Computed values

| crystal | symmetry | case | theory | remark | result | measured |
|---|---|---|---|---|---|---|
| HfSn2S6 | R-3, No. 148 | - | PET-OMat-S+D3(BJ) (machine-learned potential) | - | bulk modulus K 41 GPa | - |
| In2Ga5As7 | P1, No. 1 | V(As)× center (site 2 of 7), 28-atom host supercell, chemical potentials taken from the elemental phases | MACE-MPA-0 (machine-learned potential) | - | formation enthalpy 2.35 eV | - |
| hexagonal WSi2 | P6222 | (11-20) surface, 7.6 Å film | LDA | doubtful: it includes the strain energy of another functional's geometry | surface energy 2.42 J m⁻² | - |
| LaAu | Cmcm, No. 63 | Zr(La) center, 1 out of 12 | vdW-DF-C09 | - | N(E) within ~0.4 eV of E_F 0.871 states/eV per atom | - |
| ordered Ta0.5Nb0.5 | Cmme, No. 67 | - | PW91 | - | N(E) within ~0.2 eV of E_F 1.448 states/eV per atom; Fermi velocity averaged over the Fermi surface 4.423 10⁵ m/s | - |
| B2 TiZn | - | (1 1 0) surface plane, film thickness 13.1 Å | PBEsol | - | mean nearest-neighbour distance 2.681 Å; distance between the top and bottom atomic planes of the slab 11.45 Å; shortest interatomic distance 2.651 Å | - |
| Ge3Si | R3m | (11-20) surface, 12.0 Å film, hydrogen-capped | PBEsol | - | conduction band minimum below the vacuum level 3.47 eV | - |
| Ta2Mo | Fmmm, No. 69 | (0 0 1) surface plane, film thickness 6.8 Å | PBE | - | workfunction 4.69 eV | - |
| In4GaAlP6 | P1 | - | r²SCAN | - | theoretical largest E_g near the Fermi energy 1.495 eV; theoretical E_LUMO − E_HOMO 1.495 eV | - |
| Ti2TaNbRu4 | R-3m | neutral Ru-on-Ta antisite, 32-atom cell, from the pure elements | LDA | doubtful: it includes the strain energy of another functional's geometry | formation enthalpy 1.25 eV | - |
| rock-salt ScN | Fm-3m, No. 225 | (0 0 1) surface plane, film thickness 11.2 Å | r²SCAN | - | theoretical min. direct gap 0.326 eV | bulk ScN (rock-salt, Fm-3m): smallest direct gap = 2.1 eV |
| InGaPAs | Cm | (010) surface, 6.2 Å film | HSE06@PBE | - | theoretical min. direct gap 1.416 eV | - |
| ordered Mg0.5Cd0.25Zn0.25O | P3m1, No. 156 | (11-20) surface plane, film thickness 6.6 Å | HSE06 | - | theoretical electronic band gap 3.20 eV | - |
| PdPb2 | I4/mcm | (101) surface, 6.8 Å film | r2SCAN+SOC | - | workfunction 3.95 eV | - |
| Cd2ZnTe3 | Imm2, No. 44 | (0 1 0) surface plane, film thickness 13.5 Å | RPBE | - | IP 5.12 eV | - |
| Ni | Fm-3m, No. 225 | (1 1 0) surface plane, film thickness 7.3 Å | PBEsol | - | magnetic moment 0.66 μB per atom | - |
| stishovite (SiO2) | P42/mnm | (110) surface, 12.0 Å film | HSE06@PBE | - | theoretical min. direct gap 5.909 eV | bulk SiO2 (P42/mnm): optical gap = 8.75 eV (single crystal, 290 K, optical absorption threshold) |
| ordered InAs0.6Sb0.4 | I-4m2, No. 119 | (1 0 0) surface plane, film thickness 8.9 Å | PBEsol | - | mean nearest-neighbour distance 2.680 Å; distance between the top and bottom atomic planes of the slab 7.512 Å; shortest interatomic distance 2.605 Å | - |
| BaSrF4 | R-3m | (11-20) surface, 6.5 Å film | PBEsol | - | IP 5.74 eV | - |
| In5GaSe6 | Cm | sheet, 1 layer | PET-MAD-S 1.6+D3(BJ) (machine-learned potential) | - | ΔH_f -0.60 eV per atom | - |
| rock-salt LaSe | Fm-3m | (110) surface, 10.6 Å film | LDA | - | workfunction 2.72 eV | - |
| VSn3O8 | Immm | - | PBE | doubtful | reciprocal of the direction-averaged inverse hole effective mass 2.315 m_0 | - |
| GaAl3PAs3 | R3m | (11-20) surface, 4.0 Å film | PBE+D3(BJ) | - | conduction band minimum below the vacuum level 3.51 eV | - |
| ordered In0.5Ga0.5S | P63mc, No. 186 | free-standing 2D crystal, 1L | LDA | doubtful | conduction band minimum below the vacuum level 4.88 eV | - |